{"compound": "radium strontium sulfide (Ra2SrS3)", "space_group": "Immm", "method": "PET-MAD-S 1.6 (machine-learned potential)", "bulk modulus [GPa]": 45}
{"compound": "iridium rhodium zinc silicide (IrRhZnSi)", "space_group": "F-43m", "method": "PBEsol", "bulk modulus [GPa]": 252}
{"compound": "Mo3Cu2Al intermetallic", "space_group": "P4/mmm", "method": "PET-OMat-S (machine-learned potential)", "bulk modulus [GPa]": 191}
{"compound": "zirconium titanium hafnium oxide (ZrTiHf2O8)", "space_group": "Immm", "method": "r2SCAN", "bulk modulus [GPa]": 227}
{"compound": "SrSn2Bi", "space_group": "P4/mmm", "method": "HSE06", "bulk modulus [GPa]": 43}
{"compound": "magnesium manganese mercury selenide (Mg3Mn2HgSe6)", "space_group": "P3m1", "method": "PBEsol", "remark": "not the ground state", "bulk modulus [GPa]": 51}
{"compound": "molybdenum boride (MoB2)", "space_group": "Pmmn", "method": "r2SCAN", "bulk modulus [GPa]": 294, "experiment": "MoB2 (R-3m): bulk modulus = 296 GPa (powder, synchrotron XRD in diamond anvil cell)"}
{"compound": "Ca5Bi2O2", "space_group": "P4/mmm", "method": "HISS+SOC", "bulk modulus [GPa]": 55}
{"compound": "WC-type RuB", "method": "r2SCAN", "bulk modulus [GPa]": 324, "experiment": "bulk modulus = 261 GPa (powder)"}
{"compound": "VSnS2Te2", "space_group": "P3m1", "method": "rVV10", "bulk modulus [GPa]": 34}
{"compound": "Nb2AsP", "space_group": "Pc", "method": "r2SCAN", "bulk modulus [GPa]": 183}
{"compound": "FeCoAl2 intermetallic", "space_group": "Fm-3m", "system": "at 5 GPa", "method": "PBEsol", "bulk modulus [GPa]": 216}
{"compound": "strontium aluminum telluride (SrAl2Te4)", "space_group": "I422", "method": "PET-OMAD-S (machine-learned potential)", "bulk modulus [GPa]": 26}
{"compound": "Li2Ga2S3Se", "space_group": "C2", "method": "HISS", "bulk modulus [GPa]": 49}
{"compound": "TaNb3C3", "space_group": "R3m", "method": "MACE-MPA-0 (machine-learned potential)", "bulk modulus [GPa]": 281}
{"compound": "Rb4IBr3F4", "space_group": "Amm2", "method": "HISS", "bulk modulus [GPa]": 19}
{"compound": "AlAsO4", "space_group": "Cmmm", "method": "LDA", "bulk modulus [GPa]": 226, "experiment": "AlAsO4 (trigonal, P3121): bulk modulus = 36 GPa"}
{"compound": "lithium lead selenide (Li2Pb2Se3)", "space_group": "C2/m", "method": "PBEsol", "bulk modulus [GPa]": 23}
{"compound": "HgGaAlTeSe3", "space_group": "P1", "method": "PBEsol", "bulk modulus [GPa]": 35}
{"compound": "Li2BaGeO4", "space_group": "I-42m", "method": "PBEsol", "bulk modulus [GPa]": 83}
{"compound": "rocksalt SnAs", "space_group": "Fm-3m", "system": "at 4 GPa", "method": "PET-OMAD-S (machine-learned potential)", "bulk modulus [GPa]": 87}
{"compound": "Nb11Fe intermetallic", "space_group": "Immm", "method": "SevenNet-0 (machine-learned potential)", "bulk modulus [GPa]": 179}
{"compound": "Fr2AgInCl6", "space_group": "Fm-3m", "method": "PBEsol", "bulk modulus [GPa]": 32}
{"compound": "SrCaAuP", "space_group": "F-43m", "method": "HSE06", "bulk modulus [GPa]": 51}
{"compound": "HfNbC", "space_group": "R3m", "method": "PBEsol", "bulk modulus [GPa]": 183}
{"compound": "Ir2CuAl intermetallic", "space_group": "P4mm", "method": "PBEsol", "bulk modulus [GPa]": 245}
{"compound": "Ru2IrAg intermetallic", "space_group": "Pmmm", "method": "PBEsol", "bulk modulus [GPa]": 248}
{"compound": "lithium bismuth hydride (LiBiH6)", "space_group": "P312", "method": "HSE06", "bulk modulus [GPa]": 17}
{"compound": "Be3HgS3Se", "space_group": "P3m1", "method": "SevenNet-0+D3(BJ) (machine-learned potential)", "bulk modulus [GPa]": 67}
{"compound": "titanium molybdenum silicide (TiMoSi2)", "space_group": "Pmm2", "method": "PBEsol", "bulk modulus [GPa]": 176}
{"compound": "Ga4Al2Sb3P3", "space_group": "P3m1", "method": "PET-OMAD-S (machine-learned potential)", "bulk modulus [GPa]": 60}
{"compound": "PdPtAg10", "space_group": "C2/m", "method": "MACE-MPA-0 (machine-learned potential)", "bulk modulus [GPa]": 96}